[r²SCAN] YInPbCl6 (P312) (remark: doubtful): me* = 1.13 m_0
[PBEsol] CuCr4AlSe8 (F-43m): largest single-site spin moment (m_max) = 2.753 μB
[r²SCAN] Rb2ZrI3Br3 (R-3m), under an applied pressure of 3 GPa: average volume per atom = 34.3 A^3/atom
[OFR2] MnRh2WO8 (Cmmm): theoretical bandgap = 0.00 eV
[PBEsol+DMFT] stannite-type CuMn2InSe4 (I-42m): long-time d-shell moment in the paramagnet (maximum over sites) = 4.809 μB, largest instantaneous d-shell moment m_inst = 4.829 μB
[r²SCAN] orthorhombic MgSiN2 (Pna21): theoretical smallest valence-to-conduction band gap at the same k-point = 5.225 eV; vs observed: MgSiN2 (Pna21): smallest direct gap 6.35 eV (film, optical transmittance)
[HSE06] PbGe2SSe2 (P3m1): theoretical smallest valence-to-conduction band gap at the same k-point = 0.318 eV, harmonic mean of the directional hole effective masses = 0.092 m_0
[PBEsol] Fe4PtPdNi2 (Cmmm), under an applied pressure of 10 GPa: magnetization M = 1.58 Bohr magnetons per atom